Ti2TaNbRu4 (space group P4/mmm) / PBE / D(E) averaged from about 0.4 eV below to about 0.4 eV above E_F: 0.830 states/eV per atom
GeS2Sn, nanosheet / rSCAN (remark: doubtful: it relaxed to a cell whose proportions differ from the given one's by over 8%) / E_vac − E_VBM: 5.1 eV
BaNb2O6Sr (space group P4/mmm), F_{O} (site 2 of 2), 16.7% F-doped / LDA / D(E) averaged from about 0.4 eV below to about 0.4 eV above E_F: 0.347 states/eV per atom
YInGa2Al4O12 (space group R3) / AM05 (remark: doubtful: it includes the strain energy of another functional's geometry) / formation energy referenced to the R32 phases of YGaAl2O6 and InGaAl2O6: -1.592 meV per atom
O6Si2Sn (space group C222) / r2SCAN / V/N: 16 Å3/atom
Ni2SiO4 (space group Fd-3m), Al substituting for Ni, 1 in 8 / PBE / a: 8.127 Å / avg. dopant–NN distance (6 neighbors): 1.958 Å / relative variation of the volume per atom: -0.437 %
AlGaIn2N4 (space group Cm) / SevenNet-l3i5 (machine-learned potential) / formation energy referenced to the Cm phases of Ga3AlN4 and In3AlN4: 26.74 meV per atom
B2 ScCu (space group Pm-3m), (110) surface, 4.6 Å film / optB86b-vdW / D(E) averaged from about 0.2 eV below to about 0.2 eV above E_F: 1.102 states/eV per atom
Br3PSc2 (space group P4/mmm) / r2SCAN (remark: doubtful: it includes the strain energy of another functional's geometry) / formation enthalpy: -1.6 eV atom⁻¹
Te2Ti (space group R3m), nanosheet, 4-layer-thick film / PBE+SOC / computed energy band gap: 0.0 eV; vs measured: bulk Te2Ti (P-3m1): band gap = 0 eV (metallic, no gap)
GaAl2P3 (space group Imm2), (100) surface, 7.7 Å film / PBEsol / E_vac − E_CBM: 4.4 eV
ZrTi7N4 (space group Amm2), (010) surface, 10.5 Å film / PET-OMAD-S (machine-learned potential) / γ_surf: 2.2 J m-2
Ba4Sn3PbS8 (space group P1) / PET-OMat-S (machine-learned potential) / V/N: 31 Å3/atom
As2O6Pb (space group P-31m) / PBE / K_0: 112 GPa
AlGa2Sb3 (space group Pm) / r2SCAN / computed largest gap near E_F: 0.693 eV / computed energy of the lowest unoccupied state relative to the highest occupied state: 0.693 eV
HfO4Sn (space group P2_1/m) / PBEsol / V/N: 12 Å3/atom
Cu2O4S (space group Fddd), nanosheet, 2-layer-thick film / r2SCAN+D4 / cleaving energy: 0.5 J m-2
MnZnF2Cl2 (space group Cmmm) / PET-OMat-S (machine-learned potential) / V/N: 17 Å3/atom
BN (space group Fmm2), nanosheet, 1 monolayer / optB88-vdW / computed energy band gap: 4.7 eV; vs measured: BN (hexagonal monolayer, P63/mmc): optical gap = 6.1 eV (monolayer, film, 10 K, deep-UV reflectance)
N3NbTi2(001) (space group I4/mmm), 6.4-Å-thick slab / PBEsol / D(E) averaged from about 0.2 eV below to about 0.2 eV above E_F: 0.342 states/eV per atom
MgO4Zn3(11-20) (space group P3m1), 8.0-Å-thick slab / rigid-ion Morse (force field) / γ_surf: 1.3 J m-2
C6SiSn5 (space group P31m) / r2SCAN / electron effective mass m*: 0.17 m_0
Nb4P4SSe3 (space group C2) / SevenNet-0 (machine-learned potential) / S-wave velocity of the polycrystalline material: 2.572 km s⁻¹ / Θ_D (elastic): 329.1 K
AsGa4N3 (space group P-43m) / PBE+D3 / computed energy band gap: 0.0 eV
Ge3Si2Sn (space group P1), B_{Si} (site 4 of 4), site fraction 1/12 / PBEsol / a: 3.993 Å / b: 8.053 Å / lattice parameter c: 9.030 Å / avg. dopant–NN distance (4 neighbors): 2.160 Å / relative variation of the volume per atom: -2.443 %
Al4As4GaSb (space group Cm), neutral V_{Al} (site 2 of 4), simulation box of 30 atoms / PBE / mean outward displacement of first-shell atoms from the defect site: -0.214 Å / maximum host-atom displacement: 0.490 Å
zinc-blende GeSi(110) (space group F-43m), H-passivated thin film, t = 7.9 Å / PW91 / computed minimum direct energy gap: 1.257 eV
Cu, film with its surfaces parallel to the (111) planes, about 10 Å thick, with gold in place of the outermost copper / PBE (remark: doubtful) / work function: 4.9 eV
PdPtSi2 (space group Pmc2_1), Zn_{Pt}, 25% Zn-doped / r2SCAN / D(E) averaged from about 0.4 eV below to about 0.4 eV above E_F: 0.273 states/eV per atom
Cd5S3Se2(11-20) (space group R3m), 4.3-Å-thick slab / PBE / E_vac − E_VBM: 5.9 eV
Br4CaCd (space group P2/m), nanosheet, 3-layer-thick film / LDA / cleaving energy: 0.1 J m-2
Ga2InO6Sc (space group R3) / vdW-DF-cx / computed energy band gap: 2.6 eV